Crystal & Space group & Case & Theory & Remark & Result & observed \\
\hline
LaYScAlO6 & I-4 & - & MACE-MPA-0 (machine-learned potential) & - & energy of mixing from LaYAl2O6 and LaYSc2O6 in the I-42m structure -0.126 meV/atom & - \\
Al4As2PSb & Pm & - & PBEsol & - & energy of formation -0.35 eV per atom & - \\
Mo3ReS8 & Pmm2 & - & PBE & - & density of states within about 0.4 eV of the Fermi level 0.240 states/eV per atom & - \\
ReSTe & F-43m & (001) surface plane, slab thickness = 15.3 Å & SevenNet-0 (machine-learned potential) & - & surface energy 0.25 J/m² & - \\
MgCoGeO4 & Imma & Sn substituting for Ge, 1 in 4 & PBEsol & - & lattice constant a 5.964 Å; lattice constant b 5.910 Å; lattice constant c 8.390 Å; mean distance from the doped site to its 6 nearest neighbours 2.072 Å; change in volume per atom 2.799 % & - \\
SrCaPd$_{2}$In & Cc & - & SevenNet-0 (machine-learned potential) & - & shear modulus (Hill average) 13.66 GPa; Young's modulus (Hill average) 37.61 GPa; highest zone-centre vibration of the computed cell 155.7 cm⁻¹; energy of mixing from Sr2Pd2In and Ca2Pd2In in the C2/c structure 7.766 meV/atom; Poisson's ratio (Hill average) 0.377; longitudinal speed of sound in a polycrystal 3.380 km/s & - \\
SiGe$_{2}$N$_{4}$ & I-42d & - & BLYP & - & volume 11.5 Å³ per atom & - \\
SiGeN2O & Cc & - & PBE+D3(BJ) & doubtful: it includes the strain energy of another functional's geometry & energy of formation -1.10 eV per atom & - \\
In2AlSb3 & P3m1 & (11-20) surface, 9.1 Å film & PBE & - & ionization potential 4.52 eV & - \\
Ta2Nb4C3 & C2/m & (110) surface, 8.9 Å film & LDA & - & surface energy 3.39 J/m² & - \\
ScLiSn & F-43m & neutral Sn vacancy, 24-atom cell, from the pure elements & TPSS & doubtful: it includes the strain energy of another functional's geometry & defect formation energy 3.49 eV & - \\
Al$_{3}$Ga$_{3}$As$_{4}$P$_{2}$ & Cm & - & WC & - & volume 22.3 Å³ per atom & - \\
GaAlSeS$_{2}$ & Cm & - & PBE & - & mean electron mass 0.59 electron masses & - \\
moncheite (PtTe$_{2}$) & - & (11-20) surface plane, slab thickness = 10.1 Å & revPBE & - & density of states within about 0.2 eV of the Fermi level 0.466 states/eV per atom & - \\
Ge$_{3}$N$_{4}$ & I-43d & C-on-N substitution, doped with 12.5% carbon & LDA & doubtful & net spin moment of the cell 0.000 μB; largest spin moment on one atom 0.000 μB & - \\
r-BN & R3m & - & HSE06 & - & calculated widest gap near the Fermi level 5.427 eV; calculated gap between filled and empty levels 5.427 eV & optical gap = 5.95 eV (3-layer polytype, 8 K, micro-photoluminescence) \\
CoNi$_{2}$Si$_{6}$ & I4/mmm & (100) surface plane, slab thickness = 7.6 Å & PBEsol & doubtful: it includes the strain energy of another functional's geometry & surface energy 1.66 J/m² & - \\
TiNbAl$_{6}$ & Cmmm & Sn-on-Al substitution (site 2 of 3), doped with 16.7% tin & PBE & - & lattice constant a 5.550 Å; lattice constant b 8.740 Å; lattice constant c 5.556 Å; mean distance from the doped site to its 12 nearest neighbours 2.894 Å; change in volume per atom 5.337 % & - \\
Ta$_{2}$O$_{5}$ & Cmmm & (010) surface plane, slab thickness = 13.1 Å & PBE & - & ionization potential 5.61 eV & - \\
Nb$_{2}$Mo$_{3}$ & C2/m & (100) surface plane, slab thickness = 6.5 Å & r2SCAN+rVV10 & - & density of states within about 0.2 eV of the Fermi level 1.132 states/eV per atom & - \\
HFeSe$_{2}$ & Pnnm & (010) surface plane, slab thickness = 5.9 Å & PBE & doubtful & largest spin moment on one atom 2.255 μB & - \\
ZrVP & Pnma & (100) surface plane, slab thickness = 13.1 Å & revPBE & doubtful: it includes the strain energy of another functional's geometry & surface energy 2.27 J/m² & - \\
Na5Cl3I2 & C2/m & - & PW91 & - & volume 28.1 Å³ per atom & - \\
InGaSe$_{2}$ & P6$_{3}$mc & - & PBE+D3(BJ) & - & energy of formation -0.49 eV per atom & - \\
Mg5Zn2O7 & C2/m & In substituting for Zn, 1 in 6 & PBEsol & - & substitution energy 2.19 eV & - \\
Mg$_{2}$TiSn$_{3}$O$_{10}$ & Cm & - & r2SCAN & doubtful: it includes the strain energy of another functional's geometry & energy of mixing from MgTi2O5 and MgSn2O5 in the Cmcm structure 17.73 meV/atom & - \\
KCrS$_{2}$ & R-3m & (11-20) surface plane, slab thickness = 7.2 Å & LDA & - & largest spin moment on one atom 3.113 μB & - \\
Al$_{2}$PSb & R3m & (11-20) surface plane, slab thickness = 10.3 Å & LDA & doubtful: it includes the strain energy of another functional's geometry & surface energy 0.72 J/m² & - \\
B20 CoSi & P213 & - & vdW-DF-cx & - & energy of formation -0.68 eV per atom & formation enthalpy = -100 kJ/mol (298 K) \\
orthorhombic MnP & Pnma & (001) surface plane, slab thickness = 8.8 Å & PBE & - & surface energy 1.95 J/m² & - \\
Zr$_{3}$SnO$_{8}$ & I-42m & - & MACE-MPA-0 (machine-learned potential) & - & energy of mixing from SnO2 and ZrO2 in the P42/nmc structure -10.37 meV/atom & - \\
M'-type YTaO$_{4}$ & - & neutral H interstitial, supercell of 24 atoms & HSE06@PBE & - & calculated widest gap near the Fermi level 4.499 eV; calculated gap between filled and empty levels 1.276 eV; net spin moment of the cell 1 μB; largest spin moment on one atom 0.422 μB & undoped YTaO4 (P2/c): band gap = 5.1 eV (powder, absorption edge and luminescence excitation) \\